| Crystal | Symmetry | System | Method | Remark | Result | measured |
|---|---|---|---|---|---|---|
| NaCsPH | P3m1 | at 2 GPa | QSGW | - | calculated direct gap Eg,dir 3.414 eV | - |
| AlGaCu₂S₄ | I-42m | - | r2SCAN+D3(BJ)-ATM | - | calculated direct gap Eg,dir 1.363 eV | - |
| SnTiZrS₆ | Cm | - | HSE06+D3(BJ) | - | calculated direct gap Eg,dir 1.333 eV; harmonic average of the effective mass of holes over crystal directions 0.602 m_e | - |
| SiCN₂ | Pmn2₁ | +2% biaxial strain in the (001) plane | HSE06 | - | calculated direct gap Eg,dir 3.294 eV | - |
| MgZnSn2As4 | I-4 | - | GW (G0W0@r2SCAN) | - | calculated direct gap Eg,dir 0.975 eV | - |
| Hg₂CdMgTe₄ | I-42m | - | HSE06 | - | calculated direct gap Eg,dir 1.051 eV | - |
| Na3Li3TePo2 | Imm2 | +2.25% uniaxial strain along [001] | mTASK | - | calculated direct gap Eg,dir 4.654 eV | - |
| Li6PO5I | F-43m | - | DSH | - | calculated direct gap Eg,dir 8.734 eV | - |
| GaClBr2 | P1 | on the lattice of InClBr2 | HSE06+D3(BJ) | - | calculated direct gap Eg,dir 3.605 eV | - |
| BaGe2Br6 | C2/m | - | evGW0@r2SCAN | - | calculated direct gap Eg,dir 4.105 eV | - |
| Mg₂Be₂Se₃S | Cm | - | DD-r2SCANH | - | calculated direct gap Eg,dir 4.498 eV | - |
| NaZnP | P-6m2 | - | HSE06 | - | calculated direct gap Eg,dir 1.679 eV | - |
| Sb₄Se₃ | Pnma | at 2 GPa | HSE06+D3(BJ) | - | calculated direct gap Eg,dir 1.333 eV | - |
| GaBNP | Pmc2₁ | -1.2% uniaxial strain along [100] | GW (G0W0@r2SCAN) | - | calculated direct gap Eg,dir 1.612 eV | - |
| Al₇P₃AsSb₃ | R3m | - | HSE12+SOC | - | calculated direct gap Eg,dir 1.160 eV | - |
| KB2NbO6 | R-3 | - | DD-r2SCANH | - | calculated direct gap Eg,dir 5.826 eV | - |
| Ag₂MgGeTe₄ | I-42m | - | r²SCAN | - | calculated direct gap Eg,dir 0.336 eV | - |
| cubic AlSb | - | +2% biaxial strain in the (111) plane | HSEsol | - | calculated direct gap Eg,dir 1.701 eV | unstrained AlSb (F-43m): smallest direct gap 2.22 eV |
| antimonselite (Sb₂Se₃) | - | -3% biaxial strain in the (010) plane, other dimensions held | sX-LDA | - | calculated direct gap Eg,dir 1.102 eV | unstrained Sb2Se3 (orthorhombic, Pnma): smallest direct gap 1.17 eV (298 K) |
| SbN₉ | R-3 | at 8 GPa | GW (G0W0@PBEsol) | - | calculated direct gap Eg,dir 3.304 eV | - |
| Al₂BP₂As | P3m1 | -1.5% biaxial strain in the (10-10) plane | evGW0@r2SCAN | - | calculated direct gap Eg,dir 2.251 eV | - |
| SnPb₃Te₄ | Cmmm | - | HSE12s+SOC | doubtful: the gap is so narrow that the bands may be crossed or inverted | calculated direct gap Eg,dir 0.116 eV | - |
| SeOF2 | Pca21 | at 4 GPa | r2SCAN+D4 | - | calculated direct gap Eg,dir 4.102 eV | - |
| GaAuCs₂H₆ | Cm | - | DD-RSH-CAM | - | calculated direct gap Eg,dir 5.563 eV | - |